Computed values

| compound | symmetry | system | theory | calculated band gap [eV] | lab value |
|---|---|---|---|---|---|
| Mn2Fe3Co2Ni3 | P4/mmm, #123 | - | PBEsol+DMFT | 0.0 | - |
| Sc4PdPt2Ga | R-3m, #166 | -1.5% axial strain in the [0001] direction | HSE | 0.0 | - |
| Sr2CrTaO6 | Fm-3m | spins ferromagnetic | HSE | 3.6 | - |
| Co2Si3 | P-3m1, #164 | keeping the Co2Al3 lattice | r²SCAN | 0.0 | - |
| FeGe2C6P6 | P-31m | - | HSE | 1.3 | - |
| NbAs2 | C2/m | started as C2 | r²SCAN | 0.0 | band gap = 0 eV (a metal, no gap) |
| Na4GaCl5 | C2/m | +2% biaxial strain in the (001) plane | DFT-LDA | 3.7 | - |
| carbon bisulfide | Cmce, #64 | - | QSGW | 6.5 | - |